DFT results

With PBE, we obtain for a neutral N vacancy defect in willemite-II Si$_{3}$N$_{4}$ (I$\bar{4}$3d) (supercell size: 28 atoms) a net spin moment of the cell of 1 μB and a largest spin moment on one atom of 0.105 μB. Experiment gives TiN (Fm-3m) a volume of 9.49 Å³/atom (diffraction). With PBE, we obtain for rock-salt TiN (Fm-3m) a volume of 10 Å³ per atom. Calculations on a neutral Si vacancy defect in 3C-SiC (F$\bar{4}$3m) (C-rich case, periodic cell with 54 atoms) with PBE (remark: doubtful: it includes the strain energy of another functional's geometry) yield a formation energy of 7.0 eV. With PBE+D3(BJ), we obtain for a sheet of Sb2Te3 (R-3m) (2 layers) a cleavage energy of 0.5 J/m². Experiment gives BaNb3O6 (R3m) a = 11.433, c = 3.495 Å (diffraction). Calculations on BaNb3O6 (R3m) with PBEsol yield a lattice constant a of 12.15 Å and a lattice constant c of 2.854 Å. With PBEsol, we obtain for a (100)-oriented Hg$_{4}$CdS$_{5}$ surface (Imm2) (4.2 Å slab) a surface energy of 0.2 J/m². With LDA, we obtain for a (100)-oriented TiTaSi$_{2}$ surface (Cmmm) (10.5 Å slab) a density of states within about 0.2 eV of the Fermi level of 0.641 states/eV per atom. Experimentally, ZrO2 (monoclinic, P21/c) has a mean surface energy of 3.4 J/m² (surface enthalpy, anhydrous surface, averaged over facets, calorimetry on nanoparticles). Calculations on the (001) surface of anatase-type ZrO2 (I41/amd) (10.8 Å film) with MACE-MPA-0 (machine-learned potential) yield a surface energy of 1.1 J/m². Calculations on a (110)-oriented rock salt RbH surface (6.3 Å slab) with LDA (VWN) (remark: doubtful: it includes the strain energy of another functional's geometry) yield a surface energy of 0.3 J/m². Calculations on a (11$\bar{2}$0)-oriented AlGaO$_{3}$ surface (R3c) (9.9 Å slab) with PBEsol+D3 (remark: doubtful: it includes the strain energy of another functional's geometry) yield a surface energy of 2.2 J/m². Calculations on a (010)-oriented InAlSc$_{2}$N$_{4}$ surface (Cm) (6.3 Å slab) with PBEsol yield an electron affinity of 3.2 eV. With PBEsol, we obtain for a (111)-oriented RuGe$_{2}$ surface (Fm$\bar{3}$m) (13.5 Å slab) a mean distance to the nearest neighbour of 2.488 Å, a distance between the film's outermost nuclei of 11.55 Å and a shortest distance between two atoms of 2.461 Å.